Calculated properties

When vanadium monoxide [Cmcm, No. 63] is calculated with PBEsol, the volume is 8.5 Å^3/atom. Experimentally, VO (Fm-3m) has a volume of 8.57 Å³/atom (diffraction). When Al4P3As [P-4m2] is calculated with GW (G0W0 from PBEsol), the computed VBM–CBM gap is 2.08 eV. We ran PBEsol+SOC on yttrium hexaboride [Pm3̄m, No. 221] and found that its density of states at the Fermi energy is 0.121 states/eV per atom. When Cd₂HgTe₆Zn₃ [P3m1, No. 156] is calculated with PBE+D3(BJ), the me* is 0.05 m₀.